Hf2ZnGeSi2Se (space group P4/nmm) was studied in r2SCAN, where its mean surface energy of the equilibrium shape equals 0.61 J/m², its share of the equilibrium shape on its main form of face equals 66 %, its flatness of the equilibrium shape equals 4.44, its elongation of the equilibrium shape equals 1, its sphericity of the equilibrium shape equals 0.66 and its formation energy of a 5 nm particle equals -0.552 eV per atom.

GdSiPN4 (space group I-4) was studied in an estimate of Ce³⁺'s light (r2SCAN+U ΔSCF and a learned potential's force constants), where its estimated Stokes shift of Ce³⁺ equals 0.17 eV and its estimated width of each of Ce³⁺'s two emission bands at 300 K equals 172 meV.

the (331) pyrochlore Pb2Gd2O7 surface was studied in r2SCAN (remark: may be polar), where its surface energy equals 1.16 J/m2.

HgB18As4P16 (space group P-42m) was studied in r2SCAN, where its calculated band gap equals 0.38 eV.

Fe5Co6Al (space group Immm) was studied in r2SCAN, where its energy of the cheapest swap of two unlike atoms equals -0.06 eV.

The (310) surface of Mg4Se3S (space group Pm-3m) was studied in r2SCAN+rVV10, where its surface energy equals 0.69 J/m2.

dicalcium ferrite (space group Pbam) was studied in r2SCAN+U, where its largest atomic moment equals 3.73 μB, its magnetisation equals 0.00 T and its lead of parallel spins over the best other order equals -291 meV per magnetic atom. Measurements on Ca2Fe2O5 (Pnma) find an ordered moment of 4.5 μB (for Fe, 4.2 K).

Within r2SCAN+rVV10, La16RuBi11Te4 (space group I4/mmm) is found to have a density of 7.58 g/cm³, an energy above competing phases of 43 meV/atom, a cohesive energy of 4.87 eV/atom and a states at Fermi level of 0.45 per eV per atom.

CsHf12C3N12 (space group C2/m) was studied in PBEsol, where its density equals 9.89 g/cm³, its energy above competing phases equals 135 meV/atom and its states at Fermi level equals 0.09 per eV per atom.

Within optB86b-vdW, AlSiS3 (space group R-3) is found to have an energy of formation of -0.87 eV/atom.

Within HSE06+D3, W3Mo6Se4S38 (space group C2) is found to have a calculated least direct gap of 2.31 eV, a calculated band gap with spin-orbit coupling of 2.24 eV, a density of 3.82 g/cm³ and an energy above competing phases of 51 meV/atom.

Within derived from HSE06, and from the study of self-trapping (r2SCAN, with the carrier's self-interaction removed), with any spin-orbit correction, NaCaBiMoO6 (space group P21) is found to have a calculated band gap, with any spin-orbit shift, less the depth of the self-trapped electron's level of 1.48 eV.

Within r2SCAN, the (101) surface of FeCo2Ga4 (space group I4/mmm) is found to have a surface energy of 1.42 J/m2.

Within r2SCAN+U, a neutral O vacancy defect in NaMn5Al4Si5O20(AsO4) (space group I-4c2) (under oxygen-rich conditions) is found to have a defect formation energy of 2.89 eV.

Within HSE06, NdTa2O5N (space group Pnma) is found to have a volume of 12.7 Å³/atom.

CsHf8Ta8C8P4Se8 (space group P-6m2) was studied in r2SCAN, where its density equals 9.11 g/cm³, its energy above competing phases equals 93 meV/atom, its cohesive energy equals 6.77 eV/atom and its states at Fermi level equals 0.28 per eV per atom.

YCuMg3S5 (space group Pnnm) was studied in HSEsol, where its energy of formation equals -1.59 eV/atom.

The (001) surface of Ta2O5 (space group P42/mmc) (on: cation) was studied in r2SCAN, where its adsorption energy of NH3 on a metal or metalloid ion equals -1.18 eV.

Within r2SCAN+U+rVV10, the (001) copper(II) chromate surface (space group P-1) is found to have an ionization energy of 7.62 eV.

Mg4Cd10SnTe16 (space group I-42m) was studied in r2SCAN+rVV10, where its bulk modulus equals 34 GPa.

Within r2SCAN, LiZn2VMoO8 (space group R3) is found to have a density of 3.55 g/cm³.

Within the study of a defect (r2SCAN+rVV10, against HSE06's band edges), H at an interstitial site in CuScS2 (space group P3m1) is found to have a defect's formation energy in mid-gap, under the growth that favours it of 1.91 eV and a formation energy of interstitial H⁺ at the valence-band top of 0.98 eV.

Within r2SCAN, a neutral N vacancy in Ni13Pd4PtIn6N4 (space group Pmm2) (N-rich) is found to have a defect formation energy of -0.18 eV.

the (110) Cs2NaYH6 surface (space group Fm-3m) was studied in r2SCAN, where its surface energy equals 0.29 J/m2.

Within PBEsol ΔSCF, scaled to measurement, NaY2Al3Hf2O12 (space group I41/acd) is found to have an estimated energy of Ce³⁺'s lowest 4f-5d absorption of 3.07 eV.

The (112) surface of Dy2Ru2Sn (space group Immm) was studied in r2SCAN (remark: on (112), next to Dy and Ru), where its barrier to splitting adsorbed N2 in r2SCAN equals 0.90 eV, its transition-state energy for splitting N2 in r2SCAN equals -0.03 eV and its energy of N2's fragments side by side in r2SCAN equals -1.35 eV.

Within r2SCAN, Ni6IrZn3Ga2 (space group P-3m1) is found to have a volume of 12.0 Å³/atom.

TlBiMn2O6 (space group R3) was studied in r2SCAN+rVV10, where its exfoliation energy equals 26.9 meV/Å² and its exfoliation energy without the dispersion term equals 10.6 meV/Å².

Ba12Zr9Mo2O36 (space group Cmmm) was studied in r2SCAN, where its energy of formation equals -3.37 eV/atom.

Li3FeAl2O6 (space group C2/m) was studied in r2SCAN+U, where its shear modulus equals 99 GPa and its Young's modulus equals 242 GPa.

Within r2SCAN, LaMn2Ge2 (space group I4/mmm) is found to have an energy of formation of -0.65 eV/atom.

Within r2SCAN, Mn3Ir (space group P63/mmc) is found to have a net moment of 1.00 μB/atom.